Simulation summary

At the DFT (PBEsol) level, Rh3Ca2As (space group R-3m, rhombohedral) ((0001)-plane biaxial strain: -1%) (remark: without LO-TO splitting) shows a highest optical phonon frequency at Γ of 285 cm⁻¹.

At the r2SCAN+rVV10 level, GaMn2V (space group I4/mmm, tetragonal) (remark: doubtful) shows a D(E) averaged from about 0.4 eV below to about 0.4 eV above E_F of 0.470 states/eV per atom, a spin polarization P close to the Fermi level of 3.79 % and a maximum spin magnetic moment on a single atom of 3.439 μ_B. Measurements on GaMn2V (Fm-3m) find an ordered moment of -1.28 μB (for Mn, 295 K, neutron diffraction at room temperature).

At the hybrid DFT (HSE06) level, AlIn4PSb4 (space group R3m, rhombohedral) shows a formation energy per atom of -0.2 eV per atom.

According to DFT (r2SCAN), Co4Cs2Se3S (space group Amm2, orthorhombic) has a D(E) averaged from about 0.2 eV below to about 0.2 eV above E_F of 0.530 states/eV per atom, a spin polarization P close to the Fermi level of -75.25 % and a maximum spin magnetic moment on a single atom of 2.239 μ_B.